formula, space group, system, lab value, functional, remark, result
TaSe2, Cmce, -, "TaSe2 (P63/mmc): band gap = 0 eV (a metal, no gap)", HSE06+D3(BJ), -, theoretical band gap 0.00 eV
BaMg4Ge2Si, P4/mmm, -, -, AM05, -, density of states within about 0.4 eV of the Fermi level 0.184 states/eV per atom
SrTe2(100) surface, I4/mcm, 3.5 Å film, -, N12-SX, -, theoretical band gap 1.61 eV
Nb2Mo6C3N5, P3m1, "W on the Mo site (site 2 of 6), 5.56% W", -, DFT (r2SCAN), -, lattice constant a 2.900 Å; lattice constant c 22.91 Å; mean distance from the doped site to its 6 nearest neighbours 2.205 Å; change in volume per atom 0.015 %
alpha′-Ga2S3, Cc, -, "optical gap = 3.44 eV (α, monoclinic)", DD-RSH-CAM, -, theoretical widest gap near the Fermi level 3.419 eV; theoretical gap between filled and empty levels 3.419 eV
Y2NiZn, P4/mmm, "(110) surface, 12.1 Å film", -, hybrid DFT (HSE06), -, density of states within about 0.2 eV of the Fermi level 0.555 states/eV per atom
Pt5S4Se6, P3m1, "Nb substituting for Pt (site 4 of 5), 20% Nb", -, DFT (LDA), doubtful: it relaxed to a cell whose proportions differ from the given one's by over 8%, theoretical gap between filled and empty levels 0.000 eV
Ag8Ge, I4/mmm, -, -, DFT (LDA), doubtful: it includes the strain energy of another functional's geometry, formation energy 0.06 eV/atom
Hf2Zr3N5, I4/mmm, -, -, DFT (PBEsol), -, elastic constant C33 616.1 GPa; elastic constant C44 129.5 GPa; Poisson's ratio (Hill average) 0.243; longitudinal speed of sound in a polycrystal 7.095 km/s; transverse speed of sound in a polycrystal 4.133 km/s; elastic Debye temperature 602.4 K
RbCuCl3, I4/mmm, "neutral O interstitial, 30-atom cell, from the pure elements", -, SevenNet-l3i5+D3(BJ) (machine-learned potential), -, formation energy 0.71 eV
SbPS4, C2221, -, -, DFT (PBEsol), -, theoretical smallest direct gap 1.765 eV
Cr3Si4, I4/mmm, "Al substituting for Si (next to 6 Cr and 4 Si), 1 in 20", -, MS-PBEl, -, density of states within about 0.4 eV of the Fermi level 0.345 states/eV per atom
SrCa3Pt2Pd, R3m, -, -, DFT (LDA), -, theoretical band gap 0.00 eV
CdHg3SSe3, Amm2, -, -, hybrid DFT (HSE06), -, volume 28.5 Å³/atom
SrCaAuAg(110) surface, F-43m, 5.2 Å film, -, hybrid DFT (HSE06), -, work function 2.39 eV
ScMnPt2(100) surface, I4/mmm, 4.1 Å film, -, DFT (PBEsol), -, surface energy 1.78 J/m2
MgRh6Si4, P-6m2, "neutral Rh-site vacancy (4-fold site), 33-atom cell", -, DFT (r2SCAN), -, mean outward shift of the defect site's first shell of neighbours 0.028 Å; largest shift of a host atom 0.096 Å
K5AuP2, R-3m, -, -, DFT (PBEsol), -, mean electron effective mass 0.27 m_e
Mn3Al3Si2Ge, Fmm2, -, -, DFT (r2SCAN), doubtful, mean electron effective mass 1.04 m_e
Bi3Te4, R-3m, "two-dimensional (2D) nanosheet, 2 layers", -, v2-sregTM, -, work function 4.38 eV
Ti6C2O(001) surface, P42/mnm, 4.6 Å film, -, DFT (PBEsol), -, work function 3.59 eV
B2 NiAl, -, "Cd on the Ni site, 1 in 16", -, HISS, -, density of states within about 0.4 eV of the Fermi level 0.270 states/eV per atom
NaO, P63/mmc, "neutral Cu at an interstitial site, 32-atom cell", -, DD-r2SCANH, doubtful, theoretical widest gap near the Fermi level 3.704 eV
SrReO3, C2/m, "(110) surface, 15.6 Å film", -, HSEsol+SOC, doubtful: it includes the strain energy of another functional's geometry, surface energy 0.82 J/m2